Computed values

Ga2TeSe (P3m1) was studied in HSE06@PBE, where its calculated band gap equals 0.7 eV. When GaTe0.5Se0.5 (alloy, monoclinic, C2/m) is measured, the band gap is 1.8 eV (nanostructure, photoluminescence).
Within DFT-PBE, SnSi9 (I-4) is found to have a calculated band gap of 0.6 eV.
half-Heusler LiZnAs (F-43m) was studied in GW (G0W0 from LDA), where its calculated band gap equals 1.2 eV. Measurements on it find a band gap of 1.5 eV (direct).
Within optB86b-vdW, HfSiC2 (P6_3mc) is found to have a calculated band gap of 1.0 eV.
Within PBE0, Li4TeO5 (P-1) is found to have a calculated band gap of 5.3 eV.
Within HSE06@PBE, LaY2LuO6 (P3m1) (under uniaxial strain of +4.5% in the [0001] direction, other dimensions fixed) is found to have a calculated band gap of 5.7 eV.
Within rev-vdW-DF2, WMoTe4 (C2/m) ([010] axis strained uniaxially by -0.75%) is found to have a calculated band gap of 0.8 eV.
BaSr2Ti3O9 (P-3m1) was studied in DFT (r2SCAN), where its calculated band gap equals 2.2 eV.
Within DFT-PBEsol, HfVO4 (Cmmm) ([100] axis strained uniaxially by +0.8%) is found to have a calculated band gap of 0.0 eV.
Ag3Al (Fm-3m) was studied in DFT (LDA), where its calculated band gap equals 0.0 eV.
Within WC, NiSc (Pm-3m) (+1.5% biaxial strain in the (001) plane) is found to have a calculated band gap of 0.0 eV.
Within HSEsol, a sheet of ZrSSe (on the lattice of SnSSe) is found to have a calculated band gap of 1.3 eV.